First-principles data

[PET-OMat-S (machine-learned potential)] orthorhombic AlIr6Mg5 (space group Immm, no. 71): B0 = 152 GPa
[r2SCAN] orthorhombic Nb3B4 (space group Immm, no. 71), [010]–[100] shear strain: +3%: electronic density of states near the Fermi level (within about 0.2 eV) = 0.278 states/eV per atom, E(ε) − E(0) = 7.404 meV per atom, σ_shear = 7.574 GPa
[PBEsol] trigonal Al2Hf6O (space group P-3m1, no. 164), lattice fixed to that of Ti6Al2O: electronic density of states near the Fermi level (within about 0.2 eV) = 0.845 states/eV per atom
[rev-vdW-DF2] monoclinic GaIn3S4 (space group Cm, no. 8), (100) in-plane biaxial strain of +1%: hole eff. mass (directional harmonic avg.) = 0.195 m₀, E(ε) − E(0) = 1.306 meV per atom, half-trace of the in-plane stress tensor (compression negative) = 0.886 GPa
[LDA] cubic Rh6Sc2B (space group Fm-3m, no. 225): electronic density of states near the Fermi level (within about 0.2 eV) = 0.644 states/eV per atom
[PET-OMAD-S (machine-learned potential)] Ag6InSn (space group P-6m2): c44 = 30.20 GPa, Poisson's ratio (Voigt–Reuss–Hill average) = 0.358, longitudinal sound velocity vl (polycrystalline) = 3.572 km/s, S-wave velocity of the polycrystalline material = 1.680 km/s, θD^el = 215.1 K
[LAK] HgTe (space group P3221): calculated E_gap = 1.47 eV; vs expt.: HgTe (F-43m): band gap = 0.0 eV (300 K)
[PBEsol] perovskite TaKO3 (remark: doubtful): hole eff. mass (directional harmonic avg.) = 1.458 m₀
[mBJ] gamma-Ge3N4 (space group Fd-3m): energy at which optical absorption first reaches 10 per micrometre = 5.172 eV, power reflection coefficient at 589 nm = 16.01 %, refractive index at 589 nm = 2.334, imaginary part of the refractive index at 589 nm = 0.000, refractive index at 193 nm = 2.966, imaginary part of the refractive index at 193 nm = 0.597; vs expt.: refractive index = 2.4 (Brillouin scattering combined with laser ultrasonics)
[r2SCAN] Ba2AgGa2O6 (space group C2/m): mass density = 5.254 g/cm³, average nearest-neighbor distance ⟨dNN⟩ = 2.008 Å, unit-cell parameter a = 12.00 Å, lattice parameter b = 5.808 Å, length of lattice vector c = 6.072 Å, β (conventional cell) = 112.6 °
[BLYP+D3] monoclinic ZnSnMg2O4 (space group P2/m, no. 10), pressurized to 4 GPa (remark: doubtful): hole eff. mass (directional harmonic avg.) = 0.889 m₀
[PBEsol] Mg5HgSe3Te3 (space group P3m1): formation energy from the elements = -0.84 eV atom⁻¹
[PBEsol] orthorhombic Bi2SbS4 (space group Imma, no. 74): formation energy from the elements = -0.27 eV atom⁻¹
[PBEsol] cubic IrMn3N (space group Pm-3m, no. 221) (remark: not the ground state; doubtful): mass density = 12.01 g/cm³, average nearest-neighbor distance ⟨dNN⟩ = 2.012 Å, unit-cell parameter a = 3.715 Å, ⟨dNN⟩ (Mn site, 2-fold coordination) = 1.858 Å; vs expt.: a = 3.913 Å
[SevenNet-0 (machine-learned potential)] tetragonal InPt9TiHf (space group I4/mmm, no. 139), pressurized to 2 GPa: V/N = 16.1 Å3/atom
[MACE-MPA-0 (machine-learned potential)] tetragonal Au5AgPd2Hf4 (space group I4mm, no. 107), I4mm ordered phase, 10% dissimilar pairs: V/N = 18.2 Å3/atom